Computed values

Within r2SCAN, zincblende SiGe (remark: doubtful: two programs disagree under PBEsol) is found to have a configurational energy (P4322 ordering taken as zero) of 4.402 meV atom⁻¹.

CuAlF6 (P-3, trigonal) was studied in r2SCAN (remark: doubtful), where its largest local magnetic moment (spin contribution) equals 1.135 Bohr magnetons and its configurational energy (R-3 ordering taken as zero) equals -23.92 meV atom⁻¹.

Within SevenNet-0 (machine-learned potential), VNi5 (Cmmm, orthorhombic) (-1.5% axial strain in the [001] direction) is found to have a volume of 11 Å³ per atom.

Within PBEsol, HfMn2Ni9 (I4/mmm, tetragonal) (I4/mmm chemical order, 56% hetero-pairs) is found to have a volume of 11 Å³ per atom.

Within r2SCAN, GeMgSe2 (Cmc2_1, orthorhombic) (remark: doubtful: it relaxed to a cell whose proportions differ from the given one's by over 8%) is found to have a direction-averaged hole mass mh (harmonic mean) of 0.483 mₑ.

Within rev-vdW-DF2, ZnSnSCl2 (Cmcm) (-0.8% uniaxial strain along [001]) is found to have a volume of 22 Å³ per atom.

Sc4NiAu2Ga (R-3m, rhombohedral) was studied in HSE06, where its computed bandgap equals 0.0 eV.

Y6AgIn5 (Cmmm, orthorhombic) (under uniaxial strain of +1.6% in the [001] direction, other dimensions fixed) was studied in r2SCAN, where its average nearest-neighbor distance ⟨dNN⟩ equals 3.220 Å, its minimum first-shell distance around Y equals 3.193 Å and its maximum distance from Y to its first-shell neighbors equals 3.832 Å.

HgPbMg2Te4 (C2/m, monoclinic) was studied in r2SCAN, where its crystallographic density Dx equals 6.907 g/cm^3, its average nearest-neighbor distance ⟨dNN⟩ equals 3.022 Å, its lattice parameter a equals 14.53 Å, its lattice parameter b equals 4.345 Å, its c-axis length equals 7.473 Å and its angle between the a and c axes of the conventional cell equals 99.71 deg.

MgZr2Mo (P4/mmm) was studied in PET-MAD-S 1.6 (machine-learned potential), where its isotropic shear modulus μ (Hill approximation) equals 29.20 GPa, its isotropic Young's modulus in the Voigt–Reuss–Hill (VRH) scheme equals 76.93 GPa, its second-order elastic constant C11 equals 146.3 GPa, its second-order elastic constant C12 equals 54.68 GPa, its second-order elastic constant C13 equals 50.77 GPa and its second-order elastic constant C33 equals 71.31 GPa.

CsAlS2 (C2/c, monoclinic) (-0.75% axial strain in the [010] direction) was studied in evGW0@r2SCAN, where its computed bandgap equals 5.6 eV.

Within r2SCAN, WIrO4 (Cmmm, orthorhombic) (+1% isotropic strain within the (100) plane) is found to have a DOS near EF (about ±0.2 eV) of 0.242 states/eV per atom and an avg. in-plane stress (+ = tension) of 5.841 GPa.

Within SevenNet-l3i5 (machine-learned potential), Au4In3Sb3 (P3m1, trigonal) (+1% isotropic strain within the (0001) plane) is found to have a volume of 25 Å³ per atom.

Sr2LaTaO6 (C2/m, monoclinic) (-3% isotropic strain within the (001) plane) was studied in DD-r2SCANH, where its computed smallest valence-to-conduction band gap at the same k-point equals 6.146 eV.

Within DD-r2SCANH, LiAgAlInS4 (I-4, tetragonal) ([001]–[100] shear strain: +1.5%) is found to have a computed smallest valence-to-conduction band gap at the same k-point of 3.733 eV.

Within PBEsol, CsIrF6 (R-3m, rhombohedral) (+0.75% axial strain in the [0001] direction) is found to have a spin polarization near the Fermi level of -100 %, a largest local magnetic moment (spin contribution) of 1.234 Bohr magnetons, a strain energy Es of -0.097 meV atom⁻¹ and a uniaxial stress (+ tensile, − compressive) of 0.199 GPa.

LiFeHfSnO6 (R3, rhombohedral) was studied in TASK (remark: not the ground state), where its magnetization M equals 0.5 μ_B/atom.

Ba2SrScO6 (Fm-3m, cubic) was studied in PBEsol, where its DOS near EF (about ±0.2 eV) equals 1.548 states/eV per atom.

Within DSH, MgZnBiSbN4 (Pc, monoclinic) (+2% isotropic strain within the (001) plane) is found to have an onset of the high-absorption region (α ≥ 10/μm) of 2.491 eV, a reflectivity at 589 nm of 27.01 %, a real refractive index (589 nm) of 3.164, a k at 589 nm of 0.000, a real refractive index (193 nm) of 2.179 and a k at 193 nm of 1.558.

Within HSE06, In3GaAl2As6 (C222, orthorhombic) is found to have a computed bandgap of 1.2 eV.

rocksalt gallium telluride (-0.5% axial strain in the [110] direction) was studied in PBEsol, where its DOS near EF (about ±0.2 eV) equals 0.386 states/eV per atom, its mean magnitude of the group velocity on the Fermi surface equals 11.77 10⁵ m/s, its strain energy Es equals 0.104 meV atom⁻¹ and its uniaxial stress (+ tensile, − compressive) equals -0.268 GPa.

AlB2-type tantalum diboride (P6/mmm, hexagonal) ([0001]–[11-20] shear strain: +3.6%) was studied in r2SCAN, where its DOS near EF (about ±0.2 eV) equals 0.318 states/eV per atom, its mean magnitude of the group velocity on the Fermi surface equals 9.026 10⁵ m/s, its strain energy Es equals 8.226 meV atom⁻¹ and its shear component of the stress tensor equals 7.882 GPa.

GaSnBi (I4mm, tetragonal) (-1% isotropic strain within the (100) plane) was studied in r2SCAN, where its c-axis length equals 12.06 Å, its crystallographic density Dx equals 8.582 g/cm^3, its average nearest-neighbor distance ⟨dNN⟩ equals 3.055 Å, its minimum first-shell distance around Bi equals 3.140 Å, its maximum distance from Bi to its first-shell neighbors equals 3.614 Å and its strain perpendicular to the (100) plane equals 1.445 %.

Within CHGNet 0.3.0+D3(BJ) (machine-learned potential), Cd2SeTe (P-4m2) (+3% uniaxial strain along [100], other dimensions held) is found to have a strain energy Es of 4.514 meV atom⁻¹ and a uniaxial stress (+ tensile, − compressive) of 1.405 GPa.

Within LDA, C4H6S4 (P2_1/c, monoclinic) (remark: doubtful: it includes the strain energy of another functional's geometry) is found to have a ΔHf of -0.1 eV per atom.

Within r2SCAN, In2BN2Sb (P3m1, trigonal) is found to have a computed bandgap of 0.0 eV.

Within PBEsol, CeCo2Al3 (P6/mmm, hexagonal) is found to have a crystallographic density Dx of 6.034 g/cm^3, an average nearest-neighbor distance ⟨dNN⟩ of 2.575 Å, a lattice parameter a of 5.212 Å, a c-axis length of 3.964 Å and an average distance from the Co site to its 6 nearest neighbors of 2.489 Å.

PtNi3Al4 (Im-3m) was studied in PBEsol+SOC, where its DOS near EF (about ±0.2 eV) equals 0.399 states/eV per atom.

SrNa2SiTe4 (I222, orthorhombic) was studied in HSE06, where its volume equals 34 Å³ per atom.

Sc2BiSb (P-6m2, hexagonal) was studied in MACE-MPA-0 (machine-learned potential), where its isotropic shear modulus μ (Hill approximation) equals 36.85 GPa, its isotropic Young's modulus in the Voigt–Reuss–Hill (VRH) scheme equals 92.14 GPa, its Γ-point frequency of the computational cell's topmost phonon branch equals 230.4 cm^-1, its ΔE relative to the P3m1 ordered structure (25% unlike pairs) equals -0.373 meV atom⁻¹, its νH equals 0.250 and its aggregate compressional wave velocity VP equals 4.108 km s⁻¹.

Within LDA, CrWB4 (P6/mmm, hexagonal) is found to have a DOS near EF (about ±0.4 eV) of 0.603 states/eV per atom, a spin polarization near the Fermi level of 24.16 % and a largest local magnetic moment (spin contribution) of 0.876 Bohr magnetons.

Within PBEsol, Ti6O (P-31m, trigonal) (+2% axial strain in the [0001] direction) is found to have a volume of 15 Å³ per atom. Measurements on unstrained Ti6O (P-31m) find a volume of 15.43 Å³/atom (diffraction).